DFT results

SrZrN2 (space group R-3m) by GW (G0W0 from r2SCAN) -> computed bandgap energy 1.16 eV
lanthanum nickel carbide (LaNiC2) (space group Cmcm, orthorhombic) by r2SCAN meta-GGA -> K0 143 GPa
RuCl2F2 (space group R-3) by DFT (PBE) -> V/N 20.4 A^3/atom
RbAgPdF6 (space group F-43m) by r2SCAN+rVV10 -> heat of formation -1.89 eV/atom
Ca2GeSiN4 (space group Cm, monoclinic) by r2SCANh -> heat of formation -0.98 eV/atom
LuIrBe (space group P63/mmc) by DFT (PBEsol) -> V/N 16.2 A^3/atom
alpha-LiFeO2-type lithium indium oxide by r2SCAN meta-GGA -> density 5.85 g/cc
lanthanum diiodide (LaI2) (space group F-43m, cubic) by r2SCAN+rVV10 -> V/N 41.1 A^3/atom; vs measured: LaI2 (I4/mmm): volume 35.81 Å³/atom (diffraction)
SbCl5·H2O (space group P1) by HSE06 hybrid DFT -> computed bandgap energy 3.84 eV
RhNb7 (space group I4/mcm, tetragonal) by DFT (PBE) -> density 8.71 g/cc, E_compound − E_competing phases 156 meV per atom, cohesive energy of the solid 6.82 eV/atom, N(EF) 1.28 per eV per atom
Cs3Ag3P2 (space group R-3m) by r2SCAN+rVV10 -> magnetic moment per atom 0.00 μ_B/atom
BaSrCdC6N6 (space group P1, triclinic) by r2SCAN meta-GGA -> density 2.65 g/cc, E_compound − E_competing phases 344 meV per atom, cohesive energy of the solid 5.46 eV/atom
orthorhombic FeLuO3 by r2SCANh -> computed bandgap energy 3.11 eV; vs measured: optical gap 2.06 eV (orthorhombic perovskite, powder, UV-visible absorbance)
PbF3 (space group R-3, rhombohedral) by r2SCAN+rVV10 -> magnetic moment per atom 0.00 μ_B/atom
KBaSrBiO5 (space group Cc) by r2SCAN meta-GGA -> V/N 17.6 A^3/atom
diarsenic trioxide (As2O3) (space group P21, monoclinic) by r2SCAN+D4 -> computed minimum direct band gap 3.97 eV; vs measured: As2O3 (monoclinic, P21/c): band gap 4.0 eV
Al3Ga2Li5O10 (space group P-1, triclinic) by r2SCAN meta-GGA -> magnetic moment per atom 0.00 μ_B/atom
Mg3NF3 (space group Pm-3m) by G0W0 from r2SCAN -> lowest direct QP gap from one-shot GW starting from r2SCAN 7.12 eV, minimum direct gap minus fundamental gap from G0W0 on top of r2SCAN 0.00 eV
In2BaSe4 (space group Cccm, orthorhombic) by r2SCAN meta-GGA -> heat of formation -1.26 eV/atom
BiLi4S2Cl3 (space group R-3m, rhombohedral) by r2SCAN+D4 -> V/N 18.8 A^3/atom
Li3BeMnN4 (space group P-42m) by DFT (PBE) -> magnetic moment per atom 0.00 μ_B/atom
Pd2HgTe3 (space group P-3m1, trigonal) by r2SCAN+rVV10 -> computed bandgap energy 0.00 eV
Mg(OH)2·H2O (space group Pc) by r2SCAN+rVV10 -> density 2.12 g/cc, cohesive energy of the solid 4.02 eV/atom
LiGeI3 (space group R3m, rhombohedral) by r2SCAN+D4 -> density 4.38 g/cc
ZnFe3Mn4C2 (space group Pmmm, orthorhombic) by r2SCAN meta-GGA -> heat of formation 0.04 eV/atom
V4C3 (space group Pm-3m, cubic) by r2SCAN meta-GGA -> density 5.76 g/cc, E_compound − E_competing phases 207 meV per atom, cohesive energy of the solid 6.37 eV/atom, N(EF) 0.63 per eV per atom
SnNbHfB (space group P63mc, hexagonal) by DFT (PBE) -> magnetic moment per atom 0.00 μ_B/atom
K2CoO3 (space group Cmcm) by r2SCAN+U -> V/N 18.0 A^3/atom
CoZn2O3 (space group Cmc21, orthorhombic) by r2SCAN meta-GGA -> magnetic moment per atom 0.00 μ_B/atom
NiLi7 (space group Fm-3m, cubic) by r2SCAN meta-GGA -> density 1.37 g/cc, E_compound − E_competing phases 124 meV per atom, cohesive energy of the solid 1.84 eV/atom, N(EF) 0.38 per eV per atom
Mo2TaO6 (space group P42nm, tetragonal) by r2SCAN+U -> heat of formation -2.48 eV/atom
Co2SrTeO6 (space group R3, rhombohedral) by r2SCAN+U -> density 5.94 g/cc, E_compound − E_competing phases 69 meV per atom